rhombohedral Ba₂AgAs in R3̄m, on the lattice of Ba2AgP | WC | calculated smallest valence-to-conduction band gap at the same k-point 0.653 eV
trigonal YCuS₂ in P3m1 | DFT (PBEsol) | calculated smallest valence-to-conduction band gap at the same k-point 1.894 eV
monoclinic RbTlPdF₃Br in Pm, -2% biaxial strain in the (001) plane | GW (G0W0@HSE06) | calculated smallest valence-to-conduction band gap at the same k-point 4.745 eV
PbSiO3 in Pm-3m, -1.5% biaxial strain in the (001) plane | BLYP | calculated smallest valence-to-conduction band gap at the same k-point 2.658 eV
CsLuO2 in P63/mmc | HSE06 hybrid DFT | calculated smallest valence-to-conduction band gap at the same k-point 4.415 eV
rhombohedral Ga₅PAsSb₃ in R3m | HSE12+SOC (remark: doubtful: the gap is so narrow that the bands may be crossed or inverted) | calculated smallest valence-to-conduction band gap at the same k-point 0.074 eV
wurtzite-derived Zn₂SbN₃ | rev-vdW-DF2 | calculated smallest valence-to-conduction band gap at the same k-point 0.460 eV [measured: Zn2SbN3 (alloy, P63mc): band gap = 1.55 eV (film, 4.25 K, near-band-edge photoluminescence)]
hexagonal CsBr in P6₃/mmc, started as P63/mmc | HSE06 hybrid DFT | calculated smallest valence-to-conduction band gap at the same k-point 5.026 eV [measured: CsBr (Pm-3m): band gap = 7.3 eV]